Computed values

Q: What does r²SCAN give for BrPbS<sub>2</sub>Sb (space group C2/m)?
A: The cell parameter a is 13.96 Å, the lattice constant b is 4.035 Å and the c-axis length is 10.32 Å.

Q: What does PBEsol give for a Ge dopant on a Sb site (Ge<sub>Sb</sub>) in CaMg<sub>2</sub>Sb<sub>2</sub> (space group P-3m1) (25% Ge)?
A: The cell parameter a is 4.587 Å, the c-axis length is 7.354 Å, the avg. dopant–NN distance (7 neighbors) is 2.902 Å and the relative change in volume per atom is -3.815 %.

Task: estimate the PBE+D3(BJ) result for an As dopant on a Se site (As<sub>Se</sub>) in SSeW (space group P-6m2) (1 in 8).
Answer: cell parameter a 3.212 Å, c-axis length 12.45 Å, avg. dopant–NN distance (3 neighbors) 2.556 Å and relative change in volume per atom -0.297 %

Q: What does PBE give for rutile O<sub>2</sub>V (space group P4<sub>2</sub>/mnm)?
A: The cell parameter a is 4.580 Å, the c-axis length is 2.839 Å, the mass per unit volume is 4.626 g/cm^3, the nearest-neighbor distance averaged over all atoms is 1.922 Å and the shortest nearest-neighbor distance is 1.922 Å.
Experiment gives it a = 4.54 Å (rutile, X-ray diffraction) and a density of 4.65 g/cm³ (tetragonal, theoretical density).

Q: What does r²SCAN give for Cu<sub>2</sub>Se (space group Cmcm)?
A: The cell parameter a is 4.027 Å, the lattice constant b is 7.464 Å and the c-axis length is 7.117 Å.

Task: estimate the PBE result for an In dopant on a Si site (In<sub>Si</sub>) (5-fold site) in CaIrSi<sub>3</sub> (space group I4mm) (1 in 15).
Answer: cell parameter a 4.264 Å, c-axis length 9.955 Å, avg. dopant–NN distance (5 neighbors) 2.785 Å and relative change in volume per atom 2.844 %

Task: estimate the PBE result for a Pb dopant on a Ti site (Pb<sub>Ti</sub>) in CHfN<sub>2</sub>Ti<sub>2</sub> (space group I4/mmm) (1 in 10).
Answer: cell parameter a 3.177 Å, c-axis length 13.24 Å, avg. dopant–NN distance (6 neighbors) 2.413 Å and relative change in volume per atom 4.421 %

Task: estimate the PBE result for O<sub>5</sub>Ta<sub>2</sub> (space group Pmmn).
Answer: cell parameter a 3.875 Å, lattice constant b 13.12 Å, c-axis length 3.906 Å, mass per unit volume 7.391 g/cm^3, nearest-neighbor distance averaged over all atoms 1.926 Å and shortest nearest-neighbor distance 1.889 Å
In the lab, O5Ta2 (rhombic) shows a density of 8.2 g/cm³.

Q: What does PBEsol give for a thin film exposing the (001) face of CaSi (about 10 Å thick)?
A: The cell parameter a is 4.479 Å, the lattice constant b is 10.68 Å, the nearest-neighbor distance averaged over all atoms is 2.729 Å and the thickness d from the bottommost to the topmost atom is 8.193 Å.

Task: estimate the r2SCAN+D3(BJ) result for F substituting for O (6-fold site) in Mg2H2O3 (space group P-3m1) (1 in 12).
Answer: cell parameter a 3.064 Å, c-axis length 8.796 Å, avg. dopant–NN distance (6 neighbors) 2.251 Å and relative change in volume per atom 24.34 %

Q: What does PBEsol give for L12 ScPd3 (space group Pm-3m)?
A: The cell parameter a is 3.945 Å.
In the lab, it shows a = 3.969 Å (diffraction).

Q: What does PBEsol give for ordered W<sub>0.75</sub>Mo<sub>0.25</sub>Si<sub>2</sub> (space group P2/m)?
A: The cell parameter a is 4.516 Å, the lattice constant b is 4.525 Å and the c-axis length is 7.833 Å.

Q: What does PBE give for P substituting for C (site 1 of 2) in W2C (space group P-31m) (1 in 9)?
A: The cell parameter a is 5.337 Å, the c-axis length is 4.788 Å, the avg. dopant–NN distance (6 neighbors) is 2.348 Å and the relative change in volume per atom is 4.021 %.

Task: estimate the PBE+D3(BJ) result for a N dopant on a S site (N<sub>S</sub>) (site 1 of 3) in S<sub>3</sub>SeSnTi (space group P3m1) (under +1.6% of biaxial strain in the (0001) plane, 1 in 12).
Answer: cell parameter a 3.615 Å, c-axis length 11.10 Å, avg. dopant–NN distance (3 neighbors) 2.167 Å and relative change in volume per atom -2.907 %

Task: estimate the PBE result for vacancy-ordered double perovskite Cl<sub>6</sub>Cs<sub>2</sub>Pb (space group Fm-3m).
Answer: cell parameter a 10.84 Å, mass per unit volume 3.573 g/cm^3, nearest-neighbor distance averaged over all atoms 2.858 Å and shortest nearest-neighbor distance 2.579 Å
Experimentally, it has a = 10.44 Å (K2PtCl6 type (J1_1)).

Task: estimate the PBEsol result for cubic perovskite NbO<sub>3</sub>Sr (space group Pm-3m).
Answer: cell parameter a 4.012 Å, mass per unit volume 5.875 g/cm^3, nearest-neighbor distance averaged over all atoms 2.172 Å and mean nearest-neighbour (NN) distance of strontium for a coordination number of 12 2.837 Å
Experimentally, NbO3Sr (Pm-3m) has a = 4.02 Å (cubic perovskite).